Calculated properties

We ran LDA on CdMgAlGa₃O₈ in R3m, no. 160 and found that its electron effective mass is 0.28 m_e.
When ordered W₀.₅Mo₀.₅O₂ in Cm, no. 8 is calculated with HSEsol, the calculated band gap is 1.4 eV.
We ran PBE on the ordered Ga₀.₂₅Al₀.₇₅ (0 1 0) surface in C2/m, no. 12 (14.6 Å film) and found that its average distance from each atom to its closest neighbor is 2.813 Å, its vertical distance between the film's topmost and bottommost nuclei is 13.06 Å and its shortest interatomic distance is 2.774 Å.
When In₃P₂As in P3̄m1, no. 164 is calculated with PBEsol, the C33 is 116.5 GPa, the C44 is 50.39 GPa and the Poisson's ratio νH in the Hill approximation is 0.300.
When the manganese antimonide (112̄0) surface in P6₃/mmc, no. 194 (8.0 Å film) is calculated with PBE, the D(E) averaged from about 0.4 eV below to about 0.4 eV above EF is 0.582 states/eV per atom, the spin polarisation of the electronic states near the Fermi level is -7.16 % and the maximum local spin moment is 3.929 Bohr magnetons.
When a (111) slab of PdCd₃ (about 7 Å thick) is calculated with PBEsol+SOC, the D(E) averaged from about 0.2 eV below to about 0.2 eV above EF is 0.446 states/eV per atom.
When the (11-20) surface of In2GaP2Sb in P3m1 (6.4 Å film) is calculated with r²SCAN, the EA is 4.5 eV.
We ran PBE on a Si-on-P substitution (next to 4 Nb and 2 Ta) in Ta₂Nb₂AsP₃ in C2, no. 5 (8.33% Si) and found that its D(E) averaged from about 0.4 eV below to about 0.4 eV above EF is 0.259 states/eV per atom.
When Hf substituting for V in Sc2VN3 in P-3m1 (1 in 4) is calculated with LDA, the length of lattice vector a is 3.059 Å, the unit-cell parameter c is 7.519 Å, the avg. dopant–NN distance (6 neighbors) is 2.153 Å and the relative change in volume per atom is 3.167 %.
When an I-on-S substitution (3-fold site) in antimony(III) sulfide in R3̄m, no. 166 (1 in 21) is calculated with LDA (remark: doubtful: it includes the strain energy of another functional's geometry), the substitutional energy is 0.3 eV.
We ran PBEsol on ZrTiSi₂Ge₂ in P2, no. 3 and found that its formation energy from the elements is -0.6 eV atom⁻¹.
We ran HSE06@PBE on lithium zinc thiophosphate in I4̄, no. 82 and found that its calculated band gap is 3.8 eV. Experiment gives LiZnPS4 (I-4) an optical gap of 3.38 eV (at an unstated temperature).
When AgCuBr₂ in R3m, no. 160 is calculated with PET-OMat-S (machine-learned potential), the minimum optical phonon frequency ω_min at the Γ point (imaginary modes negative) is 24.27 cm⁻¹.
We ran r²SCAN on a neutral Hf antisite on the Ta site in HfTaCN in R3m, no. 160 (28-atom cell) and found that its D(E) averaged from about 0.4 eV below to about 0.4 eV above EF is 0.259 states/eV per atom.
When the ordered Sn₀.₂₅Ge₀.₇₅ (112̄0) surface in R3m, no. 160 (8.3 Å film, hydrogen-capped) is calculated with LDA, the EA is 3.9 eV.
We ran PBEsol on a (0001) slab of low quartz (silicon dioxide) (9.1 Å film) and found that its EA is 4.7 eV. In the lab, SiO2 (amorphous) shows an electron affinity of 0.9 eV (298 K).
We ran AM05 on HfZrTiN₃ in Imm2, no. 44 and found that its D(E) averaged from about 0.4 eV below to about 0.4 eV above EF is 0.378 states/eV per atom.
We ran LDA on titanium mononitride and found that its D(E) averaged from about 0.4 eV below to about 0.4 eV above EF is 0.411 states/eV per atom.
We ran r²SCAN on Sb substituting for Ta in TaSiC2 in P63mc (25% Sb) and found that its D(E) averaged from about 0.4 eV below to about 0.4 eV above EF is 0.232 states/eV per atom.
We ran optB88-vdW on CdHgZn₂S₄ in P3m1, no. 156 and found that its calculated widest gap in the density of states around EF is 0.695 eV and its calculated electronic gap between occupied and empty levels is 0.695 eV.
When the BaAl₂Si₂ (0 1 0) surface in Pnma, no. 62 (8.5 Å film) is calculated with PBE, the γ_surf is 0.8 J/m^2.
We ran MACE-MPA-0 (machine-learned potential) on PdNiGe₂ in Pmn2₁, no. 31 and found that its compression modulus is 119 GPa.
We ran LDA on W2NbS4Se2 in Cm and found that its D(E) averaged from about 0.4 eV below to about 0.4 eV above EF is 0.310 states/eV per atom.
We ran r²SCAN on the dicalcium nitride (112̄0) surface in R3̄m, no. 166 (8.9 Å film) and found that its γ_surf is 0.9 J/m^2.